Experiment gives CdPt3 (Pm-3m) a = 3.977 Å (α', ordered Cu3Au type). When L12 CdPt3 is calculated with DFT (r2SCAN), the density ρ is 18.05 g/cc, the nearest-neighbor distance averaged over all atoms is 2.831 Å, the length of lattice vector a is 4.004 Å and the average of the 12 shortest interatomic distances from the Cd site is 2.831 Å. When TlTeH (P-1) (+0.8% biaxial strain in the (100) plane) is calculated with rVV10, the calculated energy band gap is 0.00 eV. In the lab, Fe2B (I4/mcm) shows an ordered moment of 1.9 μB (tetragonal CuAl2-type, for Fe). We ran SCAN on tetragonal iron hemiboride (I4/mcm) and found that its density of states within about 0.4 eV of the Fermi energy is 0.469 states/eV per atom, its spin polarisation near the Fermi level is -44.66 % and its largest on-site spin moment is 2.428 Bohr magnetons. When SO2 (sulfurous anhydride) (Aea2) is calculated with HSE06+D3(BJ), the calculated lowest direct bandgap is 5.035 eV. Measurements on GaSe (P63/mmc) find a highest zone-centre phonon of 306.4 cm⁻¹ (hexagonal layered (beta), single crystal, Raman scattering). When beta-gallium monoselenide (P63/mmc) is calculated with HSE06+D3(BJ) (remark: without LO-TO splitting), the ω_max(Γ) is 319 1/cm. We ran PET-OMAD-S+D3(BJ) (machine-learned potential) on AuLuSrSTe2 (Cmcm) and found that its GH is 33.04 GPa, its Hill-averaged Young's modulus is 82.65 GPa, its Poisson's ratio νH in the Hill approximation is 0.251, its longitudinal wave speed cL in a polycrystal is 3.437 km s⁻¹, its S-wave velocity of the polycrystalline material is 1.982 km s⁻¹ and its θD from the mean sound velocity is 225.4 K. Experiment gives Pt2Ta (Cmcm) a volume of 15.90 Å³/atom (diffraction). When Pt2Ta (I4/mmm) is calculated with MS-PBEl, the mean atomic volume is 15.9 Å³ per atom. We ran DFT (PBEsol) on AgPd7 (Fm-3m) (remark: without LO-TO splitting) and found that its ω_max(Γ) is 234 1/cm. We ran DFT (r2SCAN) on ordered Sn0.25Si0.25Ge0.5 (P3m1) (+2% biaxial strain in the (0001) plane) (remark: doubtful: the k-mesh, or the interpolation on it, may be too coarse) and found that its density of states within about 0.2 eV of the Fermi energy is 0.040 states/eV per atom. When Sc2PdAg (Fm-3m) is calculated with r²SCAN+rVV10, the mean atomic volume is 18.6 Å³ per atom. We ran PBEsol+DMFT on CrBa2O4 (I4/mmm) (on the lattice of Ba2MoO4) and found that its highest long-lived on-site d-electron moment in the paramagnetic (PM) phase is 1.970 Bohr magnetons, its largest instantaneous d-shell moment m_inst is 2.355 Bohr magnetons and its quasiparticle mass enhancement 1/Z is 3.793. We ran DFT (r2SCAN) on BiCaBS4 (C2/m) and found that its E_form is -1.01 eV atom⁻¹. We ran DFT (PBEsol) on LiHS (lithium bisulfide) (Ama2) (remark: without LO-TO splitting) and found that its ω_max(Γ) is 2532 1/cm. We ran hybrid DFT (HSE06) on CoV (Pm-3m) and found that its density of states within about 0.2 eV of the Fermi energy is 0.231 states/eV per atom, its spin polarisation near the Fermi level is 65.24 % and its largest on-site spin moment is 1.853 Bohr magnetons. When PtV (P4/mmm) (+2% biaxial strain in the (001) plane) is calculated with DFT-LDA, the calculated energy band gap is 0.00 eV. We ran DFT (r2SCAN) on Sc2Zn2MgO6 (R3m) and found that its ε(0) is 13.8.